Calculated properties

1. trigonal ordered GaTe₀.₅Se₀.₅ (space group P3m1, #156), P3m1 order with 0% unlike pairs: evGW@r²SCAN computed bandgap 1.65 eV; vs measured: GaTe0.5Se0.5 (alloy, monoclinic, C2/m): band gap = 1.8 eV (nanostructure, photoluminescence)
2. monoclinic C₂H₆Zn (space group P2₁/c, #14), at 0.5 GPa: r²SCAN+D3(BJ) largest Zn–ligand distance in the first coordination shell 1.930 Å, relative change in volume ΔV/V0 -4.794 %
3. orthorhombic magnesium silver tin telluride MgAg₂SnTe₄ (space group Fmm2, #42): PBE0-1/3 computed bandgap 2.03 eV
4. MgCdS2 (space group P3m1): rMS-RPBEl V/N 24.8 Å3/atom
5. Au5Ag4Sb (space group P3m1): DFT (r2SCAN) crystallographic density Dx 12.45 g/cm^3, avg. NN distance rNN 2.753 Å, lattice parameter a 4.544 Å, lattice parameter c 11.47 Å, mean distance between the antimony site and the 11 closest atoms 2.988 Å
6. tetragonal MgC₄O₄ (space group I4₁/amd, #141): DFT (r2SCAN) V/N 11.3 Å3/atom
7. monoclinic ordered RbI₁.₅Br₀.₅ (space group C2/m, #12): TASK (remark: doubtful) average electron effective mass 1.76 m0
8. orthorhombic Ti₂MoWAg₆Al₆ (space group Fmmm, #69), +2.4% uniaxial strain along [010]: mBEEF DOS near EF (about ±0.4 eV) 0.641 states/eV per atom
9. tetragonal barium tantalum oxide Ba₂TaO₄ (space group I4/mmm, #139), +1.6% uniaxial strain along [001], other dimensions held: hybrid DFT (HSE06) DOS near EF (about ±0.2 eV) 0.262 states/eV per atom, ΔE vs. the undeformed cell 2.382 meV atom⁻¹, uniaxial stress (tension positive) 2.960 GPa
10. rhombohedral Mo-Al compound Mo₆Al₇ (space group R-3m, #166), -1% uniaxial strain along [0001]: EAM (force field) (remark: doubtful: it relaxed to a cell whose proportions differ from the given one's by over 8%) V/N 16.2 Å3/atom
11. orthorhombic Ta₃CP (space group Cmcm, #63), on the lattice of V3CP: DFT (r2SCAN) DOS near EF (about ±0.2 eV) 0.372 states/eV per atom
12. rhombohedral copper aluminum telluride CuAlTe₂ (space group R3m, #160): MACE-MPA-0 (machine-learned potential) V/N 28.2 Å3/atom
13. orthorhombic ordered MgTe₀.₂Se₀.₈ (space group Immm, #71): MACE-MPA-0 (machine-learned potential) (remark: without LO-TO splitting) highest-frequency Γ mode without LO–TO splitting 292 cm⁻¹
14. tetragonal Al₃B₂As₅ (space group I-4m2, #119): TASK average electron effective mass 0.32 m0
15. monoclinic Ni-Zn compound Ni₇Zn₃ (space group C2/m, #12): PBEsol+DMFT largest paramagnetic-state d-shell local moment at long times 0.234 μB, largest instantaneous d-shell magnetic moment 0.994 μB, mass enhancement m*/m 1.867
16. L12 TiAl₃: hybrid DFT (HSE06) DOS near EF (about ±0.2 eV) 0.507 states/eV per atom, mean carrier speed at the Fermi energy 5.712 10⁵ m/s, VRH shear modulus G 76.83 GPa, Hill-averaged Young's modulus 188.5 GPa, elastic modulus C11 209.5 GPa, elastic modulus C12 67.52 GPa; vs measured: TiAl3 (tI8, I4/mmm): shear modulus = 93 GPa (polycrystal, average of single-crystal constants); TiAl3 (I4/mmm): Young's modulus = 215 GPa